HISS run on B20 CoSi (P213) finished: cell volume per atom = 10.1 Å³ per atom
DFT (PBEsol) run on Ag7Sn (Fmmm) finished: cell volume per atom = 17.4 Å³ per atom
mBEEF run on Ca4Ti3O10 (I4/mmm) finished: cell volume per atom = 12.0 Å³ per atom
DFT (r2SCAN) run on RuMo4Ni (P3m1), pressure: 2.5 GPa finished: cell volume per atom = 14.5 Å³ per atom
PET-OMAD-S (machine-learned potential) run on Ca3Ti2O7 (Cmc21), -0.75% biaxial strain parallel to (001) finished: cell volume per atom = 11.7 Å³ per atom
HSE06+D3 run on C18H12 (C2/c) finished: cell volume per atom = 9.5 Å³ per atom [observed: volume = 9.49 Å³/atom (125 K, diffraction)]
DFT (r2SCAN) run on NaLaTa2O6 (Fm-3m) finished: cell volume per atom = 12.8 Å³ per atom
r²SCAN+rVV10 run on ZrVSnSe6 (P3m1) finished: cell volume per atom = 24.2 Å³ per atom
PBEsol+D3(BJ) run on Cs2AgBiBr6 (Fm-3m) finished: cell volume per atom = 33.7 Å³ per atom
hybrid DFT (HSE06) run on Co2BO3F (R-3c) (remark: not the ground state) finished: cell volume per atom = 16.3 Å³ per atom
DFT (r2SCAN) run on Ti3Cu2AgS8 (R-3m) finished: cell volume per atom = 18.3 Å³ per atom
DFT (PBEsol) run on Hf2ZrTiO8 (I-42m) finished: cell volume per atom = 10.7 Å³ per atom